First-principles data

Within r2SCAN+rVV10, In4SiS4 (Cc) is found to have a volume of 25.4 Å³ per atom. Within r2SCAN+U, Mn(HSO4)2 (P21/c) is found to have a volume of 12.1 Å³ per atom. Experimentally, La3Ni2O7 (Cmcm) has a volume of 12.56 Å³/atom (diffraction). La3Ni2O7 (La327) (Cmcm) was studied in DFT-r2SCAN, where its volume equals 12.6 Å³ per atom. Within DFT-r2SCAN, NiScON (P4/mmm) is found to have a volume of 10.2 Å³ per atom. Ba2CoTeO6 (Fm-3m) was studied in r2SCAN+U, where its volume equals 13.6 Å³ per atom. Within DFT-r2SCAN, CuGaTeS (Cc) is found to have a volume of 22.6 Å³ per atom. Measurements on SrZrSi2O7 (P21/c) find a volume of 13.28 Å³/atom (295 K, diffraction). SrZrSi2O7 (P2_1/c) was studied in DFT-r2SCAN, where its volume equals 13.4 Å³ per atom. La2NiAlO6 (C2/m) was studied in r2SCAN+U, where its volume equals 11.2 Å³ per atom. In the lab, MoSiP3O11 (R-3c) shows a volume of 12.78 Å³/atom (diffraction). MoSiP3O11 (R-3c) was studied in r2SCAN+U, where its volume equals 13.0 Å³ per atom. Within DFT-r2SCAN, Mg3N2 (magnesium nitride) (R-3c) is found to have a volume of 12.0 Å³ per atom. Within DFT-r2SCAN, Mg4P6N12Se (I-43m) is found to have a volume of 12.6 Å³ per atom. GaPSeS3 (P1) was studied in DFT-r2SCAN, where its volume equals 23.9 Å³ per atom. Within r2SCAN+U, Fe(SeO4)F (C2/c) is found to have a volume of 12.9 Å³ per atom. Sc5NCl8 (C2/m) was studied in DFT-r2SCAN, where its volume equals 20.7 Å³ per atom. Within DFT-r2SCAN, AgSnF5 (C2/c) is found to have a volume of 16.5 Å³ per atom. Within DFT-r2SCAN, Cu2HgSiSe2S2 (C2) is found to have a volume of 20.8 Å³ per atom. As measured, RbZnBP2O8 (P-1) has a volume of 13.59 Å³/atom (diffraction). Within DFT-r2SCAN, RbZnBP2O8 (P-1) is found to have a volume of 13.6 Å³ per atom. In experiments on EuCrO4 (I41/amd), the volume is 13.76 Å³/atom (diffraction). Within DFT-r2SCAN, zircon-type EuCrO4 is found to have a volume of 14.3 Å³ per atom. Within DFT-r2SCAN, GdBiO4 (P2_1/c) is found to have a volume of 13.8 Å³ per atom. Gd3Au3Sb4 (I-43d) was studied in r2SCAN+rVV10, where its volume equals 24.3 Å³ per atom. ordered MgSe0.75S0.25 (R3m) was studied in r2SCAN+rVV10, where its volume equals 25.1 Å³ per atom. Within DFT-r2SCAN, Ca4P2O (I4/mmm) is found to have a volume of 21.6 Å³ per atom. In experiments on Li4PbO4 (Cmcm), the volume is 10.99 Å³/atom (diffraction). Li4PbO4 (Cmcm) was studied in DFT-r2SCAN, where its volume equals 10.8 Å³ per atom. MoSeS (molybdenum sulfide selenide) (P-6m2) was studied in r2SCAN+rVV10, where its volume equals 19.3 Å³ per atom.